1. Li₂MgSiTe₄ (space group I4̄2m, No. 121), uniaxially strained by +2% along [100], zero transverse strain: DFT (PBEsol) strain energy 1.516 meV atom⁻¹, longitudinal stress in uniaxial tension (+) or compression (−) 0.817 GPa
2. intermetallic Ti₂NbZn₃ (space group P4/mmm, No. 123): DFT (PBEsol) N(E) within ~0.2 eV of E_F 0.919 states/eV per atom, Hill shear modulus 54.74 GPa, Young's modulus (Voigt–Reuss–Hill average) 144.7 GPa, second-order elastic constant C11 166.0 GPa, second-order elastic constant C12 126.7 GPa, second-order elastic constant C13 111.5 GPa
3. ZrSnO₄ (zirconium tin oxide) (space group C2/c, No. 15): DFT (PBEsol) orientationally averaged electronic relative permittivity ε_r,∞ 5.222, isotropically averaged refractive index n(λ → ∞) 2.285
4. RbKZrF₆ (rubidium potassium zirconium fluoride) (space group P312, No. 149): r2SCAN meta-GGA E_form -3.64 eV per atom
5. BaINSr (space group P6₃mc, No. 186): r2SCAN meta-GGA frequency of the lowest Γ-point optical mode (negative values denote imaginary frequencies) 32.84 cm⁻¹, κ_l,avg (300 K) 1.801 W m-1 K-1, lattice thermal conductivity κ_⊥ (normal to c) at 300 K 2.010 W m-1 K-1, lattice thermal conductivity parallel to c (300 K) 1.384 W m-1 K-1, average lattice thermal conductivity of the isotopically pure crystal at 300 K 1.803 W m-1 K-1
6. InGa3P2As2 (space group Pm): r2SCAN meta-GGA atomic volume 22.8 Å^3/atom
7. ZrN (space group P-62m): DFT (PBEsol) atomic volume 12.9 Å^3/atom [expt.: ZrN (Fm-3m): volume = 11.99 Å³/atom (diffraction)]
8. Li2HgGeTe4 (space group I-42m): HSE06 hybrid DFT calculated band gap 1.23 eV
9. NbRh5 (space group Cmmm), -2.4% biaxial strain in the (001) plane: r2SCAN meta-GGA frequency of the lowest Γ-point optical mode (negative values denote imaginary frequencies) 143.3 cm⁻¹
10. Sc₂Se₃Te (space group P1, No. 1), (010) in-plane biaxial strain of -4.5%: r²SCAN+SOC atomic volume 24.8 Å^3/atom
11. Al₃BNP₃ (space group Cm, No. 8): DFT (PBEsol) Hill shear modulus 59.95 GPa, Young's modulus (Voigt–Reuss–Hill average) 151.3 GPa, Voigt-Reuss-Hill Poisson ratio ν_VRH 0.262, speed of sound (longitudinal, polycrystalline) 8.358 km/s, polycrystalline shear wave velocity 4.745 km/s, Debye characteristic temperature from elastic data 630.1 K
12. YRhCuSi₂ (yttrium rhodium copper silicide) (space group I4̄m2, No. 119): r²SCAN-L atomic volume 16.1 Å^3/atom